Simulation summary

We ran optB88-vdW on RuRh2Ga3 (P4/mmm) and found that its density of states N(E) averaged over approximately E_F ± 0.4 eV is 0.381 states/eV per atom. We ran vdW-DF3-opt2 on BaGeSi (P-6m2) and found that its density of states N(E) averaged over approximately E_F ± 0.2 eV is 0.506 states/eV per atom. When Ca3Sn2PbTe6 (C2/m) (+0.5% (001) biaxial strain) is calculated with GGA-PBEsol, the calculated minimum direct energy gap is 0.420 eV. We ran r²SCAN on Ti4NbC4 (I4/m) and found that its unit cell dimension a is 6.932 Å, its unit-cell parameter c is 4.302 Å, its density ρ is 5.340 g/cm³ and its average distance from each atom to its closest neighbor is 2.077 Å. We ran HSE on LaScNi2Sn2 (P-3m1) and found that its density of states N(E) averaged over approximately E_F ± 0.2 eV is 0.316 states/eV per atom. When ordered ScClI0.5Br1.5 (P1) is calculated with HSE06+D3, the mean Br–neighbor distance (2 nearest neighbors) is 2.653 Å. We ran HSE on Mo2Al3 (Fdd2) and found that its calculated band gap E_g is 0.00 eV. When ordered GaP0.6As0.4 (I-4m2) is calculated with PBE0, the calculated band gap E_g is 2.69 eV. When GaP0.6As0.4 (alloy, F-43m) is measured, the band gap is 2.1 eV (300 K). We ran r²SCAN on Mg7Zn (Fm-3m) and found that its heat of formation is 0.02 eV per atom. We ran r²SCAN on Ga2AlAs3 (P3m1) (+1.2% (0001) biaxial strain) and found that its strain energy is 3.526 meV/atom and its mean biaxial stress (tension positive) is 2.020 GPa. We ran PET-OMAD-S (machine-learned potential) on Cu3PtCd8 (Pm-3m) and found that its K_0 is 75 GPa. We ran PET-OMat-S (machine-learned potential) on SnSi4C (Imm2) (at a pressure of 8 GPa) and found that its volume per atom is 17.4 Å³/atom. When Ti2TaZn (P4/mmm) is calculated with r²SCAN (remark: without LO-TO splitting), the maximum zone-center phonon frequency (no LO-TO splitting) is 249 cm-1. We ran HSE06+D3 on LiH2I (P21/m) (remark: doubtful) and found that its calculated minimum direct energy gap is 5.899 eV. When ZrPtS2Se2 (C2/m) is calculated with DFT-LDA, the volume per atom is 20.9 Å³/atom. When MoNb2Ru3 (P4/mmm) is calculated with HSE, the volume per atom is 15.2 Å³/atom. We ran r2SCAN+D3(BJ) on BaCu2GeS3Se (P1) (remark: doubtful) and found that its mean clamped-ion dielectric constant is 6.842 and its directionally averaged long-wavelength refractive index is 2.616. When ordered Cs0.5K0.5InPb (P4mm) (+2.25% shear deformation between [100] and [001]) is calculated with GGA-PBEsol (remark: doubtful), the density of states N(E) averaged over approximately E_F ± 0.2 eV is 0.167 states/eV per atom. We ran GGA-PBEsol on K5H4F (R-3m) and found that its average electron effective mass is 0.54 m_0. We ran GGA-PBEsol on ZrNbSi2As2 (P4mm) and found that its heat of formation is -0.77 eV per atom. When wolframite-type InVO4 ((100) biaxial strain, ε_∥ = +1.5%, ε_⊥ = 0) is calculated with r²SCAN, the average distance from each atom to its closest neighbor is 1.841 Å, the minimum first-shell coordination distance d_min of In is 2.097 Å and the largest In–ligand distance in the first coordination shell is 2.335 Å. When InAgZn (P-6m2) is calculated with PET-MAD-S 1.6 (machine-learned potential), the elastic stiffness constant C11 is 104.0 GPa, the elastic stiffness constant C12 is 71.32 GPa, the elastic stiffness constant C13 is 37.78 GPa, the elastic stiffness constant C33 is 77.99 GPa and the elastic stiffness constant C44 is -11.89 GPa. When BaPbTe2 (R-3m) is calculated with r²SCAN (remark: without LO-TO splitting), the maximum zone-center phonon frequency (no LO-TO splitting) is 104 cm-1. We ran MS0 on HfZr2Ni3 (P4/mmm) and found that its calculated band gap E_g is 0.00 eV.